Calculated properties

Q: What does LDA+U give for the (110) CuGa2AsSe2 surface (Cmc2_1) (11.9 Å slab)?
A: The electron affinity (EA) is 4.39 eV.

Task: estimate the DFT (r2SCAN) result for the (001) face of barium chromate (BaCrO4) (Cmcm) (11.9 Å slab).
Answer: electron affinity (EA) 4.51 eV

Task: estimate the r2SCAN+rVV10 result for a two-dimensional structure of zirconium diselenide (ZrSe2) (P6_3mc) (3-layer) (remark: doubtful).
Answer: electron affinity (EA) 5.29 eV
In experiments on ZrSe2 (P-3m1), the electron affinity is 5.02 eV ((001) face, photoemission threshold minus known band gap).

Q: What does DFT (r2SCAN) give for Bi at the Sn position in a sheet of Sn2GeS2Se4 (with 7.14% bismuth)?
A: The electron affinity (EA) is 6.07 eV.

Task: estimate the SG4 result for the (11-20) InAl4As4Sb surface (R3m) (4.1 Å slab).
Answer: electron affinity (EA) 3.61 eV

Task: estimate the HSEsol result for a sheet of SnGeSb4Te8 (Pm) (1 layer) (remark: doubtful).
Answer: electron affinity (EA) 5.13 eV

Task: estimate the r2SCAN+D4 result for a sheet of CdBr2 (P63mc) (2 layers).
Answer: electron affinity (EA) 3.90 eV

Q: What does WC give for the (010) ordered GaP0.5As0.5 surface (P2_1/m) (17.6 Å slab)?
A: The electron affinity (EA) is 4.26 eV.